DFT results

Q: What does PBEsol give for iridium (Ir)?
A: The V/N is 14.1 Å3/atom.
Experimentally, it has a volume of 14.15 Å³/atom (diffraction).

Q: What does LDA give for calcium magnesium nitride (CaMg2N2) (P-3m1, trigonal) ((0001) biaxial strain, ε = -1.6%)?
A: The V/N is 12.3 Å3/atom.

Task: estimate the LDA result for CdZnSe2 (P3m1).
Answer: V/N 24.1 Å3/atom

Q: What does optB86b-vdW give for tetragonal rutile stannic oxide?
A: The V/N is 12.4 Å3/atom.
Measurements on it find a volume of 11.91 Å³/atom (diffraction).